Simulation summary

With HSE06, we obtain for orthorhombic Cu₂SiTe₃ in Fdd2 a calculated bandgap of 0.83 eV.

Calculations on monoclinic CrRuRh₄ in C2/m with HSE06 yield a calculated bandgap of 0.00 eV.

With HSE06, we obtain for HgCrO4 in Cmcm a calculated bandgap of 2.74 eV.

With HSE06, we obtain for orthorhombic AgC₂N₃ in Pnma a calculated bandgap of 4.69 eV.

Calculations on trigonal KCuOsBr₆ in P312 with r2SCAN+rVV10 yield a calculated bandgap of 0.00 eV.

Calculations on triclinic C₁₆H₁₄N₂O₂S in P1̄ with HSE06 yield a calculated bandgap of 3.61 eV.

Calculations on monoclinic Sr₃Ag₂Br₈ in C2/m with HSE06 yield a calculated bandgap of 4.09 eV.

With HSE06, we obtain for trigonal CoSb₂O₆ in P3̄1m a calculated bandgap of 3.16 eV. As measured, CoSb2O6 (P42/mnm) has an optical gap of 1.82 eV (powder, UV-visible spectroscopy).

With HSE06, we obtain for EuSiN2 in I-42d a calculated bandgap of 2.59 eV.

With HSE06, we obtain for orthorhombic Li₂CeSbS₄ in Imma a calculated bandgap of 2.09 eV.

With HSE06, we obtain for tetragonal Ba₂CuIO₆ in I4/mmm a calculated bandgap of 0.00 eV.

With r2SCAN+U+rVV10, we obtain for monoclinic AgFe₂Cl₆ in C2 a calculated bandgap of 1.02 eV.

With r2SCAN+rVV10, we obtain for triclinic C₁₄H₂₀CuN₄O₁₂Zn in P1̄ a calculated bandgap of 1.29 eV.

Calculations on MnTiO3 in Pnma with HSE06 yield a calculated bandgap of 2.89 eV.

With r²SCAN, we obtain for ScSb in Pm-3m a calculated bandgap of 0.00 eV.

Calculations on tetragonal ordered PtSe₀.₅S₀.₅ in P4̄m2 with r²SCAN yield a calculated bandgap of 0.53 eV.